- monoclinic CuZrTaS₅ [P2₁/m]: r2SCAN+rVV10 E_form -1.21 eV atom⁻¹
- monoclinic CdGeSiO₅ [C2/c]: a calculation of effective masses (r2SCAN on HSE06's structure, without spin-orbit coupling) valence-band DOS effective mass 10.78 m_e, largest principal effective mass of holes 36.5 m_e, minimum splitting between the top two valence bands near the VBM 0.09 eV
- orthorhombic ReAlSi [Imm2]: r2SCAN+rVV10, averaged at 300 K avg. mh* 0.31 m_e
- CaFe2O4-type BaHo₂O₄, temperature: 300: r2SCAN meta-GGA lattice thermal conductivity κL in the c direction at room temperature from the phonon BTE with the r2SCAN functional 3.91 W/(m K)
- cubic BaSn [Pm-3m]: r2SCAN+rVV10 V/N 37.3 Å³/atom [measured: BaSn (Cmcm): volume = 38.53 Å³/atom (diffraction)]
- NdOBr [P4/nmm]: r2SCAN+rVV10 (remark: without LO-TO splitting) ω_max(Γ) 480 cm^-1
- delafossite YCuO₂ [R-3m], temperature: 300, grain: 20, mass of: Cu, mass: 23.0: Boltzmann equation in r2SCAN, with Cu's mass set to 23 relative coherence contribution to the lattice thermal conductivity at room temperature (BTE, r2SCAN, one element's mass changed) 0.0 %, four-phonon scattering fraction for heat-carrying modes at room temperature from the Boltzmann transport equation with r2SCAN and an altered atomic mass for one element 16 %, phonon mean free path at 50% cumulative lattice thermal conductivity at room temperature (BTE, r2SCAN, one element's mass changed) 135.9 nm, mean phonon thermal conductivity κph for 20 nm grains at room temperature from the Boltzmann transport equation with r2SCAN force constants and an altered mass for one atomic species 5.41 W/(m K)
- rhombohedral KCd₄SbP₂ [R-3m]: r2SCAN+rVV10 electron effective mass for density of states calculations 0.11 m_e, smallest principal value of the conduction-band effective mass tensor 0.09 m_e, heaviest principal electron mass 0.29 m_e, vertical energy gap from the conduction band edge to the next band up 0.45 eV, valence-band DOS effective mass 1.15 m_e, lowest hole effective mass in any crystal direction 0.30 m_e